Computed values

| Formula | Symmetry | System | Theory | Remark | Result | lab value |
|---|---|---|---|---|---|---|
| InScN2 | Pna21, no. 33 | -2.4% uniaxial strain along [100] | DFT (PBEsol) | - | calculated E_g 2.04 eV | - |
| KCoMo2O8 | C2/m, no. 12 | - | PBE+U | - | unit-cell edge length a 9.892 Å; b-axis lattice constant 5.727 Å; c-axis length 7.302 Å; lattice parameter β (conventional cell) 91.80 degrees | - |
| HfZrO4 (HZO) | Pmmn, no. 59 | - | DFT (PBE) | doubtful: it includes the strain energy of another functional's geometry | formation energy -3.48 eV per atom | - |
| ScB3O6 | C2, no. 5 | - | DFT (PBE) | - | formation energy -2.69 eV per atom | - |
| bcc titanium | - | - | vdW-DF-cx | doubtful: the cell is unstable against strain in DFT | elastic stiffness coefficient c11 99.25 GPa; elastic stiffness coefficient c12 118.8 GPa; elastic stiffness coefficient c44 38.90 GPa | - |
| Fe3Co4PtPd4 | Pmm2, no. 25 | - | DFT-LDA | - | V/N 12.2 Å³ per atom | - |
| Cr6RuRhN2 | P4/mmm, no. 123 | - | DFT (PBE) | - | formation energy -0.21 eV per atom | - |
| W2MoGeSi5 | Cm, no. 8 | -0.75% biaxial strain in the (001) plane | DFT (PBE) | doubtful | density of states within about 0.2 eV of the Fermi energy 0.106 states/eV per atom | - |
| InGa5As3Sb3 | Cm | +2.25% shear strain between [100] and [010] | DFT (PBEsol) | - | E(ε) − E(0) 1.139 meV per atom; shear stress σ_s 0.615 GPa | - |
| γ′-tetranickel nitride | - | +1% biaxial strain in the (110) plane, other dimensions held | LDA (VWN) | - | density of states within about 0.2 eV of the Fermi energy 1.606 states/eV per atom; spin polarization near the Fermi level -42.23 %; maximum local spin moment 0.609 Bohr magnetons | - |
| CoNiCu | P3m1, no. 156 | - | MACE-MPA-0 (machine-learned potential) | - | compression modulus 172 GPa | - |
| Re (rhenium) | P63/mmc, no. 194 | +3% uniaxial strain along [0001] | PET-MAD-S 1.6 (machine-learned potential) | - | E(ε) − E(0) 19.41 meV per atom; σ (uniaxial, tension positive) 14.23 GPa | - |
| β-GaSe | P63/mmc | - | r²SCAN+D3(BJ) | - | lowest Γ-point phonon frequency excluding acoustic modes (imaginary reported as negative) 18.68 cm⁻¹ | - |
| beta-gallium nitride | - | +1% biaxial strain in the (110) plane | GFN1-xTB (tight binding) | - | E(ε) − E(0) 1.597 meV per atom; ⟨σ_∥⟩ (tension positive) 1.947 GPa | - |
| TiW2 | Fmmm | - | MACE-MPA-0 (machine-learned potential) | - | formation energy -0.04 eV per atom | - |
| Fe9Co5Ni2 | P4/mmm, no. 123 | -2.4% uniaxial strain along [100] | MEAM (force field) | - | E(ε) − E(0) 1.389 meV per atom; σ (uniaxial, tension positive) -1.656 GPa | - |
| Hf2ZrV | Imm2 | -0.5% biaxial strain in the (001) plane | DFT (PBE) | - | V/N 20.5 Å³ per atom | - |
| HfTe2 | P-3m1 | - | DFT (PBE) | - | V/N 32.6 Å³ per atom | - |
| KBiTi2O6 | Fm-3m, no. 225 | at 2 GPa | r2SCAN meta-GGA | - | unit-cell edge length a 7.757 Å; calculated density 6.259 g/cm³; average nearest-neighbor distance 2.100 Å; minimum distance from K to its nearest neighbors 2.742 Å; longest K–X distance (X = first-shell neighbor) 2.742 Å; ΔV/V_0 -1.002 % | K0.5Bi0.5TiO3 (alloy, tetragonal, P4mm) at ambient pressure: density = 5.77 g/cm³ (ceramic, 298 K, X-ray density, powder XRD Rietveld) |
| Ga5AlP6 | Pm, no. 6 | - | DFT (PBE) | - | calculated lowest direct bandgap 1.682 eV | - |
| Sn2Zn3SSe4 | Cm, no. 8 | - | DFT (PBEsol) | - | V/N 21.4 Å³ per atom | - |
| Sb2Te3 (antimony telluride) | R-3m, no. 166 | at 6 GPa | PBE+D3 | - | V/N 29.3 Å³ per atom | Sb2Te3 (R-3m) at ambient pressure: volume = 31.97 Å³/atom (302 K, diffraction) |
| GaAs (gallium arsenide) | - | - | GLLB-SC | - | direction-averaged hole mass m_h (harmonic mean) 0.070 mₑ | hole mass = 0.5 m_e (298 K) |
| Pb5GeSi2 | Cm | - | DFT (PBE) | - | formation energy 0.37 eV per atom | - |
| TiReS3Te | P3m1, no. 156 | - | PBE+D3(BJ) | - | V/N 19.7 Å³ per atom | - |
| tsumoite (bismuth monotelluride) | - | - | PBE+D3(BJ) | - | unit-cell edge length a 4.427 Å; c-axis length 23.80 Å; calculated density 8.302 g/cm³; average nearest-neighbor distance 3.103 Å; minimum pair distance r_min around Bi sites 3.062 Å | a = 6.47 Å (298 K), density = 8.16 g/cm³ (tsumoite, measured specific gravity) |
| γ′-TaCo3 | - | - | BLYP | - | calculated E_g 0.00 eV | - |
| RbZn4As3 | P4/mmm | +1.5% biaxial strain in the (001) plane, other dimensions held | PET-OMat-S (machine-learned potential) | - | E(ε) − E(0) 2.990 meV per atom; ⟨σ_∥⟩ (tension positive) 1.312 GPa | - |
| CuCo | R-3m, no. 166 | - | MACE-MPA-0 (machine-learned potential) | - | elastic stiffness coefficient c44 61.85 GPa; polycrystalline Poisson's ratio ν (Hill average) 0.308; aggregate compressional wave velocity V_P 5.591 km/s; aggregate shear-wave velocity V_S 2.944 km/s; elastic Debye temperature θ_D 434.8 K | - |
| c-boron nitride | - | +2% biaxial strain in the (001) plane | DFT (PBE) | - | ε(0) 7.2 | unstrained BN (zincblende, F-43m): static permittivity = 7.1 |
| AuNiS2 | R-3m, no. 166 | - | DFT (PBEsol) | - | V/N 16.7 Å³ per atom | - |
| Ba2ZrTiO6 | Fm-3m, no. 225 | - | BLYP | - | V/N 14.6 Å³ per atom | - |